Calculated properties

NbC (space group P63/mmc, no. 194) / PBEsol / V/N 12.9 Å^3/atom; vs experiment: NbC (Fm-3m): volume = 11.16 Å³/atom (diffraction)
Cu3Mn (space group Pmmm), -3% biaxial strain in the (001) plane / PET-OMat-S (machine-learned potential) (remark: doubtful: it relaxed to a cell whose proportions differ from the given one's by over 8%) / V/N 12.1 Å^3/atom
Li3TaO4 (space group Pmn21, no. 31) / BLYP / V/N 12.2 Å^3/atom; vs experiment: Li3TaO4 (C2/c): volume = 9.39 Å³/atom (diffraction)
Pb2TiSiO6 (space group P4/mmm, no. 123), at 5 GPa / PBE / V/N 11.2 Å^3/atom
YAlO3 (space group R32, no. 155), at 2 GPa / r2SCAN / V/N 11.2 Å^3/atom; vs experiment: YAlO3 (P63/mmc) at ambient pressure: volume = 12.34 Å³/atom (diffraction)
Se2MoO9 (space group Cmmm, no. 65) / PET-MAD-S 1.6 (machine-learned potential) / V/N 12.8 Å^3/atom
NbSn2 (space group Fddd, no. 70), under uniaxial strain of -0.5% in the [010] direction / LDA / V/N 21.4 Å^3/atom; vs experiment: unstrained NbSn2 (Fddd): volume = 22.19 Å³/atom (diffraction)
LiSbTe2 (space group P-3m1, no. 164), under uniaxial strain of -1% in the [0001] direction / r2SCAN / V/N 28.5 Å^3/atom
Ti3Co3GeSi2 (space group P-62m, no. 189) / LDA / V/N 12.5 Å^3/atom
Co2Ni3Si10 (space group R-3m, no. 166), (0001) in-plane biaxial strain of -0.8% / PBEsol / V/N 12.6 Å^3/atom
Y2PCl3 (space group P4/mmm), -3% biaxial strain in the (100) plane / PBEsol / V/N 24.6 Å^3/atom
Y2Ga2AlN5 (space group I-4m2) / PBEsol / V/N 13.6 Å^3/atom
NbFe6Ge6 (space group P6/mmm, no. 191), NSP calculation / revPBE / V/N 13.3 Å^3/atom; vs experiment: NbFe6Ge6 (P6/mmm): volume = 13.40 Å³/atom (diffraction)
Li2TaNbO6 (space group R-3, no. 148) / PET-OMAD-S (machine-learned potential) / V/N 10.6 Å^3/atom
hcp Nb (space group P63/mmc, no. 194) / PBEsol / V/N 18.0 Å^3/atom; vs experiment: Nb (Im-3m): volume = 17.98 Å³/atom (diffraction)
GaAl2As3 (space group P3m1, no. 156) / GFN1-xTB (tight binding) / V/N 22.4 Å^3/atom
LaCeNiO4 (space group I4mm, no. 107), (001) in-plane biaxial strain of -1.5% / PBE (remark: doubtful) / V/N 12.9 Å^3/atom
Mo3InS3 (space group P63/m) / LDA / V/N 18.5 Å^3/atom
LaSbTe (space group P4/nmm) / PBE / V/N 31.4 Å^3/atom
CsSbP2O8 (space group P-3, no. 147), under uniaxial strain of -1.6% in the [0001] direction / MACE-MPA-0 (machine-learned potential) / V/N 16.1 Å^3/atom; vs experiment: unstrained CsSbP2O8 (P-3): volume = 15.50 Å³/atom (293 K, diffraction)
Al3PAs2 (space group Imm2, no. 44) / PBEsol / V/N 22.1 Å^3/atom
La4PbSb2 (space group I-42d, no. 122), (001) in-plane biaxial strain of +0.8% / PBE / V/N 33.8 Å^3/atom
GePbCSn (space group P3m1, no. 156) / PBEsol / V/N 22.0 Å^3/atom
TiHfCN (space group P4/mmm, no. 123) / r2SCAN / V/N 11.1 Å^3/atom